Crystal & Space group & Method & Volume [Å³/atom] & experiment \\
\hline
Fe4Co8Ga3Ge & R-3m & r2SCAN meta-GGA & 11.4 & - \\
MgAu5Sb & P4/mmm & r2SCAN meta-GGA & 19.6 & - \\
C12H15F3N4O2Sn & P-1 & r2SCAN+rVV10 & 9.2 & - \\
Ti2PdC & P63/mmc & r2SCAN meta-GGA & 13.1 & - \\
Cs2ZnMnCl6 & Fm-3m & r2SCAN+U+rVV10 & 25.4 & - \\
C13H12ClN3O4 & C2/c & r2SCAN+rVV10 & 9.5 & - \\
Ti2TaMo2 & R-3m & r2SCAN meta-GGA & 16.4 & - \\
Cu5Al & C2/m & r2SCAN meta-GGA & 11.9 & - \\
SrMg4AgZn2 & R-3m & r2SCAN meta-GGA & 23.0 & - \\
Sr3Ga3Al2 & Pnma & r2SCAN meta-GGA & 26.3 & - \\
La3ScS6 & R-3 & r2SCAN+rVV10 & 27.4 & - \\
Ti4Bi2P & I4/mcm & r2SCAN meta-GGA & 19.0 & - \\
CeIr2Ge2 & P4/nmm & r2SCAN meta-GGA & 18.2 & volume 18.14 Å³/atom (diffraction) \\
Ni8Bi8SI & P4 & r2SCAN meta-GGA & 23.0 & volume 22.27 Å³/atom (293 K, diffraction) \\
hilgardite-3A (Ca2B5O9Cl·H2O) & P1 & r2SCAN meta-GGA & 10.2 & volume 10.25 Å³/atom (diffraction) \\
arsenic triacetate & R3c & r2SCAN+rVV10 & 10.0 & volume 11.02 Å³/atom (diffraction) \\
Na4AuSn & Fmmm & r2SCAN meta-GGA & 25.4 & - \\
SrNiIr & Imma & r2SCAN meta-GGA & 17.8 & - \\
La10Re2Br15 & P-1 & r2SCAN+rVV10 & 35.5 & - \\
Ca2HfSe4 & Pbam & r2SCAN+rVV10 & 25.5 & - \\
Ba2PbAs2O6 & R-3m & r2SCAN meta-GGA & 17.3 & - \\
SrNi4Au8 & I4/mmm & r2SCAN meta-GGA & 16.7 & - \\
gallium antimonide & P42/mnm & r2SCAN+rVV10 & 30.0 & - \\
Nb3Ru4Zn & I4/mmm & r2SCAN meta-GGA & 15.1 & - \\